First-principles data

Compound & Space group & Case & Functional & Remark & Result & measured \\
\hline
HLi4N (001) surface & I4_1/a & 4.9-Å-thick slab & DFT (PBEsol) & - & IP 2.6 eV & - \\
In5P3As2 & Cm & - & GFN1-xTB (tight binding) & - & bulk modulus B 61 GPa & - \\
N2SnZn (11-20) surface & R3m & 3.4-Å-thick slab & DFT (PBE) & - & avg. NN distance r_NN 1.945 Å; slab thickness between the outermost nuclei 1.884 Å; separation of the closest pair of atoms 1.922 Å & - \\
KMnO2 & Pnma & neutral K vacancy, 32-atom cell & vdW-DF-cx & - & calculated largest gap near E_F 0.578 eV; calculated occupied-unoccupied gap 0.071 eV & - \\
FeW3 & Fm-3m & - & DFT (PBEsol) & - & unit cell dimension a 6.160 Å; theoretical density 17.26 g/cm^3; avg. NN distance r_NN 2.668 Å; separation of the closest pair of atoms 2.668 Å & - \\
Ag2Na & Fd-3m & In_Na defect, 1 of 8 replaced & DFT (PBE) & - & average DOS within approximately ±0.4 eV of the Fermi level 0.314 states/eV per atom & - \\
As3Ga5P2 & R3m & - & PBE+D3(BJ) & doubtful: it includes the strain energy of another functional's geometry & ΔE_f -0.3 eV/atom & - \\
GeIrPd & P4/nmm & - & DFT (r2SCAN) & - & average DOS within approximately ±0.4 eV of the Fermi level 0.634 states/eV per atom & - \\
GeHfO4 & I4_1/a & vanadium substituting for hafnium, 1 of 4 replaced & HSEsol & - & calculated occupied-unoccupied gap 2.852 eV; total spin magnetic moment of the cell 1 μB; largest single-site spin moment (m_max) 1.058 μB & - \\
NiSi2 & Fm-3m & (110) surface, 3.8 Å film & DFT (PBE) & - & surface energy per unit area 1.2 J/m² & - \\
AgCuS (100) surface & Cmcm & 3.9-Å-thick slab & DFT-LDA & - & calculated band gap 2.3 eV & bulk AgCuS (room-temperature orthorhombic (beta), Cmc21): band gap = 0.9 eV (optical diffuse reflectance) \\
Cd2MgS4Zn & P3m1 & - & DFT (PBE) & - & calculated band gap 1.7 eV & - \\
Ge7Sn & Pmm2 & - & DFT-LDA & - & average DOS within approximately ±0.4 eV of the Fermi level 0.059 states/eV per atom & - \\
MoSSe3W & P3m1 & Mo_W^{0} defect, 24-atom supercell, elemental reference states & PBE+D3(BJ) & - & E_form -0.4 eV & - \\
Cd2O7V2 & C2/m & - & DFT (r2SCAN) & - & bulk modulus B 95 GPa & - \\
Co3Fe2Ni3 & Pmmm & Mn_Ni defect (site 3 of 3), Mn doping level: 16.7% & DFT (PBE) & - & average DOS within approximately ±0.4 eV of the Fermi level 0.974 states/eV per atom; spin polarisation of the electronic states near the Fermi level -40.24 %; total spin magnetic moment of the cell 26.33 μB; largest single-site spin moment (m_max) 2.920 μB & - \\
cubic perovskite CrO3Sr & - & - & hybrid DFT (HSE06) & - & largest single-site spin moment (m_max) 1.823 μB & CrO3Sr (tetragonal perovskite, P4/mmm): ordered moment = 0.8 μB (for Cr, minority tetragonal phase) \\
diamond cubic Si & Fd-3m & neutral Si vacancy, 32-atom cell & DFT (r2SCAN) & - & total spin magnetic moment of the cell 2 μB; largest single-site spin moment (m_max) 0.146 μB & - \\
GeO8SiZr2 & Cmm2 & V_Zr^{0} defect (site 2 of 2), 24-site supercell & mBJ & - & largest single-site spin moment (m_max) 0.780 μB & - \\
SiP2 & Pbam & neutral Si vacancy (site 1 of 2), 48-atom cell & PBE+D3(BJ) & doubtful & calculated largest gap near E_F 0.212 eV & undoped SiP2 (Pbam): optical gap = 1.89 eV (300 K, optical absorption) \\
tetragonal HfO3Sr & I4/mcm & Y_Sr defect, 1 of 6 replaced & DFT (PBEsol) & - & energy of substitution 1.7 eV & - \\
BiSb3Te6 & - & sheet & DFT (PBE) & - & CBM depth below vacuum 4.3 eV & - \\
MoSeTe3W & Pm & nanosheet, 3-layer & PBE0@PBE & doubtful & CBM depth below vacuum 3.7 eV & - \\
NbSe2 & P6_3/mmc & V_Se^{0} defect (site 2 of 2), 36-site supercell & DFT-LDA & - & average DOS within approximately ±0.4 eV of the Fermi level 0.563 states/eV per atom & - \\